DFT results

When monoclinic CdHgSeTe (#6) (-0.8% uniaxial strain along [001]) is calculated with PBEsol, the volume is 31.3 A^3/atom. We ran SevenNet-l3i5 (machine-learned potential) on rhombohedral Y$_{2}$CrN (#166) (-1.5% biaxial strain in the (0001) plane) and found that its volume is 19.8 A^3/atom. We ran PBEsol on tetragonal CdZnSn$_{2}$As$_{4}$ (#82) (at 1.5 GPa) and found that its volume is 25.8 A^3/atom. We ran r2SCAN on Na2AgAuTe2 (P-6m2) and found that its volume is 26.6 A^3/atom. When BeHgCdTe3 (Imm2) is calculated with PBEsol, the volume is 29.8 A^3/atom. We ran r²SCAN-L on rhombohedral MoB$_{2}$ and found that its volume is 9.2 A^3/atom. In experiments on MoB2 (P6/mmm), the volume is 8.27 Å³/atom (diffraction). We ran PBEsol on trigonal Cd$_{2}$HgZn$_{3}$S$_{6}$ (#156) (-1% biaxial strain in the (10-10) plane) and found that its volume is 21.7 A^3/atom. We ran CHGNet 0.3.0 (machine-learned potential) on Ca2Co4B4ON (Cmmm) (+2.4% uniaxial strain along [100]) and found that its volume is 10.7 A^3/atom.